crystal; symmetry; measured; functional; volume per atom [Å3/atom]
NiAs-type NbS; P63/mmc; volume = 15.42 Å³/atom (diffraction); DFT-r2SCAN; 16
ScZr₂TaO₈; P-1, triclinic; -; DFT-r2SCAN; 11
Ba₆ZrO₈; Fm-3m, cubic; -; DFT-r2SCAN; 21
Bi₈TiF₆; P2₁/m, monoclinic; -; DFT-r2SCAN; 26
InO(OH); Pmn2₁, orthorhombic; volume = 9.80 Å³/atom (diffraction); r2SCAN+rVV10; 10
Gd₂AlSbO₇; Imma, orthorhombic; -; DFT-r2SCAN; 12
Cs₄Ag₂Te₃; Pm, monoclinic; -; r2SCAN+rVV10; 47
Sc₅Si₂S₃; C2/m, monoclinic; -; DFT-r2SCAN; 19